Computed values

Q: What does AM05 give for GaAlS3 (C2/m) (remark: doubtful)?
A: The hole mass (harmonic mean over directions) is 0.467 m_e.

Q: What does r2SCAN give for a ScInN2(110) slab (P4/mmm) (film 9.1 angstroms in thickness)?
A: The surface energy is 1.10 J/m².

Q: What does MACE-MPA-0 (machine-learned potential) give for an AgCu3O2(0001) slab (R-3m) (film 12.3 angstroms in thickness)?
A: The surface energy is 0.29 J/m².

Q: What does EAM (force field) give for NiAgCu2 (I-4m2)?
A: The volume is 13.3 Å³ per atom.

Q: What does PBE0@PBE give for the (110) surface of zinc-blende SiGe (F-43m) (15.8 Å film, hydrogen-capped)?
A: The computed band gap is 2.17 eV.
Experimentally, Si0.5Ge0.5 (alloy, amorphous) has an optical gap of 1.45 eV (film, hydrogenated a-Si,Ge:H, about 50 at.% Ge, glow discharge, Tauc plot).

Q: What does PBE give for a neutral Ge vacancy in GeSiN2O (Cm) (30 atoms/cell)?
A: The net spin moment of the cell is 4.001 μB.

Task: estimate the LDA result for In-site Hg in In3ScAl2N6 (P31m) (1/9 substitution) (remark: doubtful: the moment doesn't fit the electron count, so bands are partly filled on this k-mesh).
Answer: computed widest gap near the Fermi level 0.939 eV and computed gap between filled and empty levels 0.000 eV

Task: estimate the PBE result for TaPbSe2 (P-6m2).
Answer: volume 24.9 Å³ per atom
Measurements on it find a volume of 23.96 Å³/atom (diffraction).

Q: What does PBE give for Li2TaNbO6 (R-3)?
A: The electron effective mass is 0.62 electron masses.

Task: estimate the MACE-MPA-0 (machine-learned potential) result for a Mg4CdO5(010) slab (Immm) (film 4.3 angstroms in thickness).
Answer: surface energy 0.61 J/m²

Task: estimate the SevenNet-l3i5 (machine-learned potential) result for BaSrCuO3 (Imm2).
Answer: volume 16.3 Å³ per atom

Task: estimate the PBEsol result for W-site Zr in WMo2 (P-3m1) (dopant: Zr, 16.7%).
Answer: density of states within about 0.4 eV of the Fermi level 0.531 states/eV per atom

Q: What does PBEsol give for a PtNi2(001) slab (Immm) (film 11.6 angstroms in thickness)?
A: The density of states within about 0.2 eV of the Fermi level is 1.663 states/eV per atom, the spin polarisation near the Fermi level is -66.67 % and the largest spin moment on one atom is 0.822 μB.

Q: What does GW (G0W0 from PBEsol) give for InGaP2 (Cm)?
A: The computed band gap is 1.45 eV.
In the lab, In0.5Ga0.5P (alloy) shows a band gap of 1.99 eV (13 K, direct).

Q: What does rev-vdW-DF2 give for NbW3S8 (Pm)?
A: The density of states within about 0.4 eV of the Fermi level is 0.391 states/eV per atom.

Task: estimate the PBE+D3 result for the neutral H interstitial in Cu (Fm-3m) (27 atoms/cell).
Answer: density of states within about 0.4 eV of the Fermi level 0.284 states/eV per atom